Simulation summary

crystal	space group	case	measured	functional	result
orthorhombic gold sesquioxide	No. 43	-	a = 10.52, b = 12.827, c = 3.838 Å (diffraction, on the paper's own axes)	DFT (PBE)	lattice parameter a 10.60 Å; lattice parameter b 12.99 Å; lattice parameter c 4.058 Å
zinc-blende AlAs	F-43m	-	band gap 2.15 eV (zincblende, 300 K, indirect)	HSE06 hybrid DFT	theoretical band gap 2.18 eV
gallium mononitride	-	$\mathrm{V_{Ga}}^{0}$ defect, 36 atoms per supercell	-	DFT (PBE)	maximum site-projected spin moment 0.450 μ_B
rhombohedral Si$_{3}$C$_{2}$	No. 166	$\mathrm{C_{Si}}^{0}$ defect (next to 1 C), 40-atom supercell, Si-rich conditions	-	DFT (PBE)	energy of formation -0.53 eV